With DFT-r2SCAN, we obtain for NbLaNaKO5 [P4/nmm, #129] a volume of 15.4 Å³ per atom. Experimentally, it has a volume of 15.55 Å³/atom (diffraction).

Calculations on Sc3SiTe2 [C2/m, #12] with r2SCAN+rVV10 yield a shear modulus of 46 GPa and a Young's modulus of 114 GPa.